DFT results

With DFT (r2SCAN), we obtain for BaTi2O5 in C2 a lowest optical phonon at the zone centre (negative if imaginary) of 73.36 cm⁻¹. With DFT (r2SCAN), we obtain for trigonal HfTaGaC in P-3m1 an energy of formation of -0.73 eV per atom. Calculations on MgSrNF in R3m with hybrid DFT (HSE06) yield a volume of 18.9 Å³ per atom. With rSCAN, we obtain for cubic HfNH in F-43m a volume of 10.1 Å³ per atom. With SevenNet-l3i5 (machine-learned potential), we obtain for hexagonal Ti₄C₂PS in P-6m2 a shear modulus (Hill average) of 98.48 GPa, a Young's modulus (Hill average) of 248.0 GPa, an elastic constant C11 of 269.6 GPa, an elastic constant C12 of 88.77 GPa, an elastic constant C13 of 137.1 GPa and an elastic constant C33 of 294.1 GPa. Calculations on orthorhombic SrTiSi₂O₇ in Cmcm with r²SCAN+D3(BJ)-ATM yield a volume of 12.3 Å³ per atom. When CdSe0.8Te0.2 (alloy, P63mc) is measured, the band gap is 1.56 eV (film, optical absorption). With r²SCAN-L, we obtain for rhombohedral Cd₅Se₄Te in R3m a calculated smallest direct gap of 0.330 eV. With rev-vdW-DF2, we obtain for tetragonal Mg₂Y₆Ga₃Si in I4mm ((001) biaxial strain, ε = -0.8%) a density of states within about 0.4 eV of the Fermi level of 0.689 states/eV per atom.